{"compound": "TaWMoAs2P", "space_group": "Cm", "method": "RPBE", "density of states within about 0.4 eV of the Fermi level [states/eV per atom]": 0.442}
{"compound": "wurtzite ZnTe", "space_group": "P63mc", "system": "neutral zinc interstitial (Zn_i), supercell of 36 atoms", "method": "HSE06@PBE", "calculated widest gap near the Fermi level [eV]": 0.661, "calculated gap between filled and empty levels [eV]": 0.661, "measured": "ZnTe (P63mc): band gap 2.3 eV (nanostructure, micro-photoluminescence of single nanowires at room temperature)"}
{"compound": "Li2TaNbO6", "space_group": "R3", "system": "neutral tantalum-site vacancy (V_Ta), supercell of 40 atoms", "method": "DFT (PBE)", "net spin moment of the cell [μB]": 5, "largest spin moment on one atom [μB]": 0.796}
{"compound": "Li2ReCl6", "space_group": "R-3", "system": "freestanding sheet, 1 monolayer", "method": "DFT-LDA", "electron affinity [eV]": 5.69}
{"compound": "Si3Ge3N8", "space_group": "C2", "method": "MACE-MPA-0 (machine-learned potential)", "energy of formation [eV/atom]": -0.53}
{"compound": "Re3S4Cl", "space_group": "P-1", "system": "sheet, 2 layers", "method": "MACE-MPA-0+D3(BJ) (machine-learned potential)", "cleavage energy [J/m2]": 0.55}
{"compound": "PtAsCu6", "space_group": "Fm-3m", "method": "DFT (PBE)", "lattice constant a [Å]": 7.487}
{"compound": "tetragonal BaO2", "space_group": "I4/mmm", "method": "PBE0", "calculated widest gap near the Fermi level [eV]": 4.593, "calculated gap between filled and empty levels [eV]": 4.593}
{"compound": "Mg2CdZnO4", "space_group": "P3m1", "system": "neutral magnesium-site vacancy (V_Mg) (site 2 of 2), vs. pure elements, 32 atoms/cell", "method": "PW91", "remark": "doubtful: it includes the strain energy of another functional's geometry", "defect formation energy [eV]": 8.46}
{"compound": "ZrSnS4(110) surface", "space_group": "Imma", "system": "5.1 Å thick", "method": "DFT (PBEsol)", "calculated smallest direct gap [eV]": 0.995}
{"compound": "Ga2SeS", "space_group": "P-6m2", "system": "Bi substituting for S, 1 in 8", "method": "MACE-MPA-0 (machine-learned potential)", "remark": "doubtful: it includes the strain energy of another functional's geometry", "substitution energy [eV]": 1.94}
{"compound": "chalcopyrite AgGaS2", "space_group": "I-42d", "method": "PET-OMAD-S (machine-learned potential)", "volume [Å³/atom]": 21.0, "measured": "volume 21.30 Å³/atom (diffraction)"}
{"compound": "W3SiGe5", "space_group": "Fmm2", "system": "(010) surface, 21.2 Å film", "method": "BLYP", "work function [eV]": 4.02}
{"compound": "In3P2As", "space_group": "P3m1", "system": "zinc-for-indium substitution (Zn_In) (next to 1 As and 3 P), on 1 of 12 sublattice sites", "method": "PET-OMat-S+D3(BJ) (machine-learned potential)", "substitution energy [eV]": 0.42}
{"compound": "FeCoNi2B2", "space_group": "Fmm2", "method": "DFT (r2SCAN)", "density of states within about 0.4 eV of the Fermi level [states/eV per atom]": 0.600, "spin polarisation near the Fermi level [%]": -43.43, "largest spin moment on one atom [μB]": 2.616, "energy of mixing from FeNiB and CoNiB in the Fmmm structure [meV/atom]": -14.49}
{"compound": "zinc-blende SiGe", "method": "DFT (PBEsol)", "shear modulus (Hill average) [GPa]": 54.82, "Young's modulus (Hill average) [GPa]": 132.8, "elastic constant C11 [GPa]": 131.6, "elastic constant C12 [GPa]": 49.12, "elastic constant C44 [GPa]": 66.33, "Poisson's ratio (Hill average)": 0.211}
{"compound": "WMoTe4", "system": "sheet", "method": "WC", "density of states within about 0.4 eV of the Fermi level [states/eV per atom]": 0.255}
{"compound": "ScCu2InO4", "space_group": "P-3m1", "system": "zirconium-for-scandium substitution (Zr_Sc), on 1 of 4 sublattice sites", "method": "DFT-LDA", "lattice constant a [Å]": 3.246, "lattice constant c [Å]": 11.37, "mean distance from the doped site to its 6 nearest neighbours [Å]": 2.106, "change in volume per atom [%]": 1.781}
{"compound": "LiAgTa2O6", "space_group": "R3", "system": "neutral silver-on-lithium antisite defect (Ag_Li), supercell of 40 atoms", "method": "DFT (PBEsol)", "mean outward shift of the defect site's first shell of neighbours [Å]": 0.115, "largest shift of a host atom [Å]": 0.168}
{"compound": "HfSnS2Se2", "space_group": "P3m1", "system": "gallium-for-tin substitution (Ga_Sn), on 1 of 4 sublattice sites", "method": "hybrid DFT (HSE06)", "remark": "doubtful", "calculated widest gap near the Fermi level [eV]": 0.912, "net spin moment of the cell [μB]": 0.000, "largest spin moment on one atom [μB]": 0.000}
{"compound": "NiAu", "space_group": "R-3m", "method": "DFT (PBE)", "lattice constant a [Å]": 2.811, "lattice constant c [Å]": 12.87, "density [g/cm³]": 14.46, "mean distance to the nearest neighbour [Å]": 2.690, "shortest distance between two atoms [Å]": 2.690}
{"compound": "D88 Ti5Si3", "system": "neutral silicon-on-titanium antisite defect (Si_Ti) (8-fold site), supercell of 32 atoms, under silicon-rich conditions", "method": "DFT (PBEsol)", "defect formation energy [eV]": 0.10}
{"compound": "AlIn3As2Sb2", "space_group": "Fmm2", "method": "r²SCAN+D3(BJ)", "remark": "doubtful: it includes the strain energy of another functional's geometry", "energy of formation [eV/atom]": -0.29}
{"compound": "Hf2ZrSe3Te3", "space_group": "Cm", "method": "PBE+D3(BJ)", "volume [Å³/atom]": 26.6}